HSE06 hybrid DFT predicts that the (010) surface of HfV2O6 [C2/m] (ending in HfV2O6 over HfV2O6, from the bulk band edges) has an ionization energy of 6.70 eV.

HSE06 hybrid DFT gives the (001) facet of double perovskite Ca₂FeMoO₆ (outermost layer Ca₂O₂, subsurface 2 O, from the bulk band edges) an ionization energy of 3.19 eV.

r2SCAN+rVV10 predicts that the (001) surface of Pb3SnTe4 [P4/mmm] (ending in PbTe over SnTe, from the bulk band edges) has an ionization energy of 4.01 eV.

HSE06 hybrid DFT gives the (101) surface of Cu2BeSiSe4 [I-42m] (ending in half a plane of Be over Se, from the bulk band edges) an ionization energy of 5.86 eV.

r2SCAN meta-GGA predicts that the (10-12) surface of Sr6GaN5 [P63/mcm] (ending in Sr over N, from the bulk band edges) has an ionization energy of 2.23 eV.

r2SCAN meta-GGA gives the (101̄1) facet of In₆TeO₁₂ [R3̄] (outermost layer InO₂, subsurface In, from the bulk band edges) an ionization energy of 7.32 eV.

r2SCAN meta-GGA predicts that the (001) facet of metavariscite (AlPO₄·2H₂O) (outermost layer a half layer of H, subsurface O, from the bulk band edges) has an ionization energy of 8.17 eV.

HSE06 hybrid DFT gives the (100) facet of AgCrP₂S₆ [P2/c] (outermost layer S, subsurface 2 S, from the bulk band edges) an ionization energy of 6.57 eV.

HSE06 hybrid DFT gives the (010) facet of β-Y₂Si₂O₇ (outermost layer Y, subsurface 2 O, from the bulk band edges) an ionization energy of 6.29 eV.

r2SCAN meta-GGA gives the (130) facet of BaCuScS₃ [Cmcm] (outermost layer Cu, subsurface Ba, from the bulk band edges) an ionization energy of 3.90 eV.

HSE06 hybrid DFT predicts that the (11-1) surface of Ag2Al2Te3S [C2] (ending in Ag over Te, from the bulk band edges) has an ionization energy of 5.93 eV.

r2SCAN+rVV10 predicts that the (112̄) facet of NiPS₃ [C2/m] (outermost layer S, subsurface S, Ni, P and S, from the bulk band edges) has an ionization energy of 6.21 eV. Measurements on NiPS3 (C2/m) find an ionisation energy of 6.2 eV (UV photoelectron spectroscopy).

HSE06 hybrid DFT gives the (010) facet of BaFeF₄ [Cmc2₁] (outermost layer F, subsurface F and Ba, from the bulk band edges) an ionization energy of 5.35 eV.

HSE06 hybrid DFT predicts that the (010) surface of Ba3Sn2O7 [Cmmm] (ending in O over Ba, from the bulk band edges) has an ionization energy of 4.46 eV.

HSE06 hybrid DFT gives the (010) surface of La5Gd3O12 [P1] (ending in GdO2 over La2O, from the bulk band edges) an ionization energy of 5.06 eV.

r2SCAN+rVV10 predicts that the (041) facet of ZnInF₃ [Cmcm] (outermost layer In, subsurface F, F and Zn, from the bulk band edges) has an ionization energy of 4.72 eV.

r2SCAN+rVV10 predicts that the (010) facet of Pd₂Se₃ [Cmcm] (outermost layer 2 Se, subsurface Se, from the bulk band edges) has an ionization energy of 4.96 eV.

r2SCAN meta-GGA gives the (10-10) surface of La2Si3O9 [P63/m] (ending in 2 O over 2 O and 2 La, from the bulk band edges) an ionization energy of 6.86 eV.

r2SCAN meta-GGA predicts that the (011) facet of Li₃AuS₂ [Ibam] (outermost layer a half layer of Li, subsurface S, from the bulk band edges) has an ionization energy of 5.21 eV.

HSE06 hybrid DFT gives the (112̄0) facet of cinnabar (HgS) [P3₂21] (outermost layer S, subsurface 2 Hg, from the bulk band edges) an ionization energy of 6.65 eV. Experimentally, HgS (phase not stated) has an ionisation energy of 5.9 eV (photoelectric threshold).

r2SCAN+rVV10 predicts that the (010) facet of As₂Te₃O₁₁ [P1̄] (outermost layer O (out of AsTeO), subsurface O, O, AsTe (out of AsTeO) and O, from the bulk band edges) has an ionization energy of 7.54 eV.

HSE06 hybrid DFT gives the (201) surface of Ba2ZnGe2OS6 [P-421m] (ending in S over S, S and Ge, from the bulk band edges) an ionization energy of 6.92 eV.

r2SCAN+rVV10 gives the (010) surface of Cu2CdSnTe3S [Cm] (ending in CdSnTeS over Cu, from the bulk band edges) an ionization energy of 5.00 eV.

HSE06 hybrid DFT gives the (101̄2) facet of GeAsTe₃ [P3̄1m] (outermost layer Te, subsurface Te, GeAs, Te and Te, from the bulk band edges) an ionization energy of 4.93 eV.

HSE06 hybrid DFT predicts that the (110) facet of GaMoO₄ [I4₁md] (outermost layer 2 O, subsurface GaMo, from the bulk band edges) has an ionization energy of 7.03 eV.

r2SCAN meta-GGA gives the (010) facet of TeO₂ [Ima2] (outermost layer O, subsurface TeO₂, from the bulk band edges) an ionization energy of 7.13 eV.

r2SCAN+U predicts that the (111) surface of InWO4 [Cmmm] (ending in O over O and InW, from the bulk band edges) has an ionization energy of 5.68 eV.

HSE06 hybrid DFT gives the (100) surface of Ru2Ge3 [P-4c2] (ending in Ge over Ge and 2 Ru, from the bulk band edges) an ionization energy of 4.60 eV.

HSE06 hybrid DFT predicts that the (001) facet of BaMn₂O₃ [Immm] (outermost layer BaO, subsurface Mn, from the bulk band edges) has an ionization energy of 2.89 eV.

HSE06 hybrid DFT gives the (110) surface of La11Y5O24 [C2] (ending in La3O4 over LaO2, from the bulk band edges) an ionization energy of 4.67 eV.

HSE06 hybrid DFT predicts that the (011) facet of Ba₂InGaO₅ [Imma] (outermost layer a half layer of In, subsurface O, from the bulk band edges) has an ionization energy of 4.37 eV.

HSE06 hybrid DFT gives the (0001) facet of CdGeO₃ ilmenite (outermost layer Cd, subsurface 3 O, from the bulk band edges) an ionization energy of 6.44 eV.